First-principles data

At the r2SCAN meta-GGA level, GaInZnSeS₃ in P1 shows a 45 component of the elastic stiffness tensor in Voigt notation of -0.7 GPa, a 46 component of the elastic stiffness tensor in Voigt notation of 0.3 GPa and a 56 component of the elastic stiffness tensor in Voigt notation of 0.3 GPa.

According to r2SCAN+rVV10, BiTi2Se6 in C2/m has a plasma frequency of 2.07 eV, a r.m.s. Fermi speed of 3.47 ×10⁵ m/s, a λ × ρ0 of 42.8 ×10⁻¹⁶ Ω m², a min. plasma freq. of 1.13 eV, a ħω_p (max) of 3.06 eV and a best-axis ρλ of 21.4 ×10⁻¹⁶ Ω m².

According to r2SCAN meta-GGA, In₃CrS₆ (indium chromium sulfide) in R3 has a main component Vzz of the EFG tensor at Cr of -0.047 ×10²¹ V/m², an asymmetry parameter of the electric field gradient at Cr of 0.80, a magnitude of CQ(Cr) of 0.169 MHz and a highest Cr NQR frequency of 0.093 MHz.

According to r2SCAN+rVV10, Bi2Te3-type In2Te3 in R-3m has an electronic DOS at the Fermi energy of 0.22 per eV per atom.

At the r2SCAN meta-GGA level, the Sc-Nb-Mn compound ScNb₃Mn₈ in Cm shows a relative change in magnetic moment per unit volumetric strain, (dM/M)/(dV/V) of 1.53 and a bulk modulus of 94.0 GPa.

At the r2SCAN meta-GGA level, SrAu₄Al₈Si (strontium gold aluminum silicide) in P4mm shows an ε1 at 633 nm of -0.59 and an imaginary relative permittivity (2nk) at 633 nm of 6.3.

At the r2SCAN with spin–orbit coupling level, GeS in I4/m shows a valence-band spin splitting Δv of 0.00 meV, a valence-band spin-splitting strength αv of 0.00 eV Å, a SOC-induced conduction-band spin splitting of 0.00 meV and a conduction-band spin-splitting constant α of 0.00 eV Å.

According to r2SCAN meta-GGA, TiPt₅As (titanium platinum arsenide) in P4/mmm has an average net Bader charge per Ti atom of 1.72 e, an average net Bader charge per Pt atom of -0.41 e and an average net Bader charge per As atom of 0.34 e.

According to r2SCAN+U, SrNi₂O₄ (strontium nickel oxide) in P2₁/m has an average net Bader charge per Sr atom of 1.62 e, an average net Bader charge per Ni atom of 1.43 e and an average net Bader charge per O atom of -1.12 e.

At the r2SCAN+U level, U₂RbO₅F in P4/mmm shows a volume per atom of 18 Å3/atom.

At the r2SCAN meta-GGA level, HgCu₂Ra₂Tl₂O₈ in I4mm shows a Néel point of 231 K, a TMF of 398 K, a Weiss constant θ of -315 K, a magnon bandwidth of 490 meV and a maximum spin wave speed c_max of 140 km/s.

At the r2SCAN meta-GGA level, the Sr-Cu-Al compound Sr₄Cu₃Al in Pmm2 shows a minimum Cu–Cu interatomic distance of 2.48 Å, a Cu–Al nearest-neighbor distance of 2.50 Å, a Sr–Cu nearest-neighbor distance of 3.14 Å and a Sr–Al nearest-neighbor distance of 3.27 Å.

At the r2SCAN meta-GGA level, Ti2AlN in P63/mmc shows a main component Vzz of the EFG tensor at Ti of 1.20 ×10²¹ V/m², an asymmetry parameter of the electric field gradient at Ti of 0.00, a magnitude of CQ(Ti) of 7.15 MHz, a highest Ti NQR frequency of 1.53 MHz, a main component Vzz of the EFG tensor at Al of -4.05 ×10²¹ V/m² and an asymmetry parameter of the electric field gradient at Al of 0.00.

According to r2SCAN+rVV10, Tl₂AgInBr₆ (thallium silver indium bromide) in P2₁/c has a main component Vzz of the EFG tensor at Tl of -3.57 ×10²¹ V/m², an asymmetry parameter of the electric field gradient at Tl of 0.52, a main component Vzz of the EFG tensor at Ag of -1.40 ×10²¹ V/m², an asymmetry parameter of the electric field gradient at Ag of 0.26, a main component Vzz of the EFG tensor at In of 1.25 ×10²¹ V/m² and an asymmetry parameter of the electric field gradient at In of 0.55.

According to r2SCAN meta-GGA, Ho₄NiB₁₄ (holmium nickel boride) in P4/mnc has a volume per atom of 10 Å3/atom. In the lab, it shows a volume of 10.20 Å³/atom (300 K, diffraction).

According to r2SCAN meta-GGA, the Pd-Pt-Ag-Bi compound PdPtAgBi in F-43m has a position of the reflectivity dip of 710 nm and a reflectivity at the dip of 37 %.

At the r2SCAN meta-GGA level, the La-Pd-Ga compound La₃Pd₃Ga in C2/m shows a La 5d PDOS per atom integrated over occupied states of 2.1, a La 5d-band center vs. EF (occupied states) of -2.12 eV, a La 4f PDOS per atom integrated over occupied states of 0.2, a La 4f-band center vs. EF (occupied states) of -2.04 eV, a Pd 4d PDOS per atom integrated over occupied states of 9.2 and a Pd 4d-band center vs. EF (occupied states) of -3.41 eV.

According to r2SCAN meta-GGA, Li₂AgPaSe₄ (lithium silver protactinium selenide) in P2/m has a calculated lowest direct bandgap of 0.35 eV and a calculated E_gap with SO coupling of 0.18 eV.

According to r2SCAN meta-GGA, Pd₁₄AuTe (palladium gold telluride) in Amm2 has a Pd 4d PDOS per atom integrated over occupied states of 9.3, a Pd 4d-band center vs. EF (occupied states) of -2.41 eV, an Au 5d PDOS per atom integrated over occupied states of 9.7, an Au 5d-band center vs. EF (occupied states) of -4.36 eV, a Te 5s PDOS per atom integrated over occupied states of 1.7 and a Te 5s-band center vs. EF (occupied states) of -12.58 eV.

According to r2SCAN meta-GGA, K₂SrCr₂O₈ (potassium strontium chromium oxide) in R-3m has a band-gap shift per unit pressure of -4.7 meV/GPa, a calculated dE_g/d ln V of 0.21 eV, a calculated logarithmic volume derivative of the minimum direct bandgap of 0.06 eV and a bulk modulus of 45.6 GPa.

According to r2SCAN meta-GGA, In₂Ir₂RhY₃Ge in Amm2 has a hyperbolic bandwidth of 0.00 eV and an average interband contribution to Im(ε) in the 800–2500 nm range of 37.

At the r2SCAN+U level, LiFe(PO4)(OH) in P-1 shows an effective electron mass at 25° to the a* axis of 23 mₑ.

According to r2SCAN meta-GGA, Nb₅Ru₆Sb (niobium ruthenium antimonide) in Immm has an avg. Bader vol. (Nb) of 13.4 Å^3, an avg. Bader vol. (Ru) of 17.8 Å^3 and an avg. Bader vol. (Sb) of 16.4 Å^3.

According to r2SCAN meta-GGA, the Rh-Ir-Zn compound Rh₅Ir₂Zn in I4/mmm has an avg. Bader vol. (Rh) of 14.2 Å^3, an avg. Bader vol. (Ir) of 14.6 Å^3 and an avg. Bader vol. (Zn) of 10.6 Å^3.